According to PBEsol, tetragonal Ni2PtCo9 [P4/mmm] (+1.5% equibiaxial strain in (001)) has an average volume per atom of 11 Å^3/atom.

At the CHGNet 0.3.0 (machine-learned potential) level, trigonal Sc2LuLaO6 [P-3m1] shows an average volume per atom of 14 Å^3/atom.

At the HSE06@PBE level, orthorhombic SnGeO2 [Cmc21] (at 3 gigapascals) shows a theoretical direct band gap of 2.666 eV.

According to CHGNet 0.3.0 (machine-learned potential), cubic Li3Bi [Fm-3m] (+2.4% biaxial strain in the (001) plane, other dimensions held) (remark: without LO-TO splitting) has a top zone-centre optical mode of 227 cm⁻¹.

According to PET-OMAD-S+D3(BJ) (machine-learned potential), trigonal S [P3221] has an average volume per atom of 21 Å^3/atom. Experiment gives S (Fddd) a volume of 25.76 Å³/atom (298 K, diffraction).

According to PET-OMAD-S (machine-learned potential), orthorhombic GeSi2 [Imm2] (+1.6% biaxial (001) strain at constant perpendicular cell length) (remark: without LO-TO splitting) has a top zone-centre optical mode of 458 cm⁻¹.

At the LDA level, monoclinic V2MnO6 [C2/m] (at 12 gigapascals) shows a magnetic moment of 0.5 Bohr magnetons per atom.

At the PBEsol level, monoclinic TaPb2BiO6 [C2/m] shows an enthalpy of formation of -1.8 eV atom⁻¹.

According to MACE-MPA-0 (machine-learned potential), tetragonal Zr2PbBaO6 [P4/mmm] has a lowest zone-centre optic mode frequency (negative when imaginary) of -98.92 cm⁻¹.

According to rSCAN, orthorhombic VS [Cmcm] has a density of states within about 0.4 eV of the Fermi energy of 0.701 states/eV per atom.

At the PBE level, MgHg3Ge2Se8 [C2] (+1.6% biaxial strain in the (001) plane, other dimensions held) shows an average electron effective mass of 0.09 m_e.

At the r²SCAN level, chalcopyrite InCuSe2 shows a ρ of 5.679 g cm⁻³, an average nearest-neighbour interatomic distance of 2.473 angstrom, a unit-cell edge length a of 5.805 angstrom, a c-axis lattice parameter of 11.67 angstrom and a mean bond length between the In site and its 4 nearest neighbours of 2.621 angstrom. Experimentally, it has a density of 5.77 g/cm³ (chalcopyrite) and a = 5.78, c = 11.62 Å.